DFT results

Compound	Symmetry	Case	Method	Remark	Result	experiment
CuAlS2	#166	-	PET-OMat-S (machine-learned potential)	-	volume 19 Å³ per atom	CuAlS2 (I-42d): volume 18.38 Å³/atom (diffraction)
CaAgAs	#186	-	SevenNet-l3i5 (machine-learned potential)	-	volume 23 Å³ per atom	CaAgAs (P-62m): volume 21.32 Å³/atom (diffraction)
ordered Sn1.5GeSi0.5N4	#160	uniaxially strained by +1% along [1-100], zero transverse strain	DFT (PBEsol)	-	theoretical band gap 0.6 eV	-
Ag5Au2	C2/m	+1% biaxial strain in the (100) plane	EAM (force field)	-	energy relative to the unstrained cell 1.203 meV/atom; mean in-plane stress, positive in tension 1.117 GPa	-
TaMo4Se10	#1	-	HSE06+D3(BJ)	doubtful: it includes the strain energy of another functional's geometry	formation energy -0.8 eV per atom	-
Re3VS4Te4	#160	in the Re3SnS4Te4 lattice	DFT (PBEsol)	-	theoretical band gap 0.0 eV	-
Cd3HgTe4	Pmm2	-	HSE06 hybrid DFT	-	volume 35 Å³ per atom	-
Mn3Pd5	P2/m	-	vdW-DF2	-	magnetic moment 0.0 μB per atom	-
ordered CoS0.25Se0.5Te0.25	#21	-	DFT (PBEsol)	-	formation energy -0.2 eV per atom	-
ordered MnAu5Al0.5In0.5	#139	FM spin arrangement	AM05	-	theoretical band gap 0.0 eV	-
Sc2V2O7	#12	spins antiparallel between neighbouring (110) planes	SOGGA	-	magnetic moment 0.0 μB per atom	-
IrCu6	#12	-	DFT (PBEsol)	-	density 11.50 g/cm³; mean distance to the nearest neighbour 2.514 Å; lattice constant a 8.504 Å; lattice constant b 2.558 Å; lattice constant c 7.644 Å; β of the conventional cell 95.11 °	-
Mg6MnAs2	#189	-0.75% uniaxial strain parallel to [0001]	TPSS	-	volume 20 Å³ per atom	-
Cs2ThI6	#225	-	r2SCAN meta-GGA	doubtful	hole mass (harmonic mean over directions) 1.080 m_e	-
Pt2Pd3Si4	#156	at p = 10 GPa	r2SCAN meta-GGA	-	density of states within about 0.2 eV of the Fermi level 0.328 states/eV per atom	-
CuAl3P2S2	#115	-	HSE06 hybrid DFT	-	theoretical smallest direct gap 2.271 eV; shear modulus (Hill average) 42.13 GPa; Young's modulus (Hill average) 108.5 GPa; elastic constant C11 157.9 GPa; elastic constant C12 37.39 GPa; elastic constant C13 64.92 GPa	-
CrRh2Pb	#139	-	revTPSS	-	density of states within about 0.4 eV of the Fermi level 0.534 states/eV per atom; largest spin moment on one atom 2.934 μB	-
Ir7In	Fm-3m	-	HSE06 hybrid DFT	doubtful	density of states within about 0.2 eV of the Fermi level 0.423 states/eV per atom	-
UGe2	Cmmm	-	r2SCAN meta-GGA	-	density of states within about 0.2 eV of the Fermi level 0.843 states/eV per atom; spin polarisation near the Fermi level 34.19 %; largest spin moment on one atom 2.018 μB	ordered moment 1.48 μB (orthorhombic, for U)
Mn3NP	Cmcm	no spin	DFT (PBEsol)	-	volume 10 Å³ per atom	-
NpCuPO	#129	+2.4% uniaxial strain parallel to [001]	DFT (PBEsol)	-	mean transverse strain -0.701 %	-
Pb2Sn2MgTe5	R3m	-	HSE06 hybrid DFT	-	theoretical band gap 0.7 eV	-
ordered Hf2.5Ti0.5C2N	#12	-	BEEF-vdW	-	formation energy -1.3 eV per atom	-
Zr3AlC	#221	+0.5% equibiaxial strain in (001)	DFT (PBEsol)	-	volume 18 Å³ per atom	-